1. rhombohedral Ag3Co3CrO8 in R-3m: PBE+U largest local spin magnetic moment μ_spin 2.110 μ_B
2. rhombohedral In4Ga3PAs6 in R3m, uniaxially strained by -1.5% along [0001]: PBEsol strain-induced change in total energy 1.897 meV/atom, σ_uniaxial (tensile > 0) -1.554 GPa
3. tetragonal perovskite lead(II) titanate, uniaxially strained by +2.4% along [100]: PBE cell volume per atom 14.0 Å³ per atom; vs observed: unstrained PbTiO3 (P4mm): volume = 12.62 Å³/atom (298 K, diffraction)
4. orthorhombic Mg3B5C in Amm2, (010) biaxial strain, ε = -1.2%: PET-OMAD-S (machine-learned potential) cell volume per atom 8.9 Å³ per atom
5. trigonal K2Mg2PSb in P3m1: PBE (remark: doubtful: the gap is so narrow that the bands may be crossed or inverted) calculated minimum vertical band gap 0.083 eV
6. Ge5Si3 in P3m1, at 1 GPa: PBE0 calculated minimum vertical band gap 1.633 eV
7. monoclinic Sr2ZrRuO6 in C2/m, uniaxially strained by -0.8% along [001]: WC N(E) within ~0.2 eV of EF 0.269 states/eV per atom, spin polarization P close to the Fermi level -95.47 %, largest local spin magnetic moment μ_spin 1.321 μ_B
8. tetragonal ordered Sc0.6In0.4N in I4/mmm: PBE calculated bandgap 0.29 eV
9. orthorhombic RuPtCu2Al8 in C222, (001) biaxial strain, ε = -2.25%: PBEsol N(E) within ~0.4 eV of EF 0.408 states/eV per atom, strain-induced change in total energy 11.09 meV/atom, half-trace of the in-plane stress tensor (compression negative) -5.591 GPa
10. monoclinic ordered Ge0.5Si0.5O2 in Pc, uniaxially strained by +1% along [010]: CHGNet 0.3.0+D3(BJ) (machine-learned potential) cell volume per atom 14.5 Å³ per atom
11. tetragonal Hf2WC3 in I4/mmm: MACE-MPA-0 (machine-learned potential) bulk modulus K 330 GPa
12. BaSrTi2O6 in P4mm, -1.2% uniaxial strain along [100]: PBE0 calculated bandgap 4.06 eV; vs observed: Ba0.5Sr0.5TiO3 (alloy, Pm-3m): optical gap = 3.05 eV (film, spin-coated at 5500 rpm on Si(100), annealed 850 C, reflectance Tauc plot)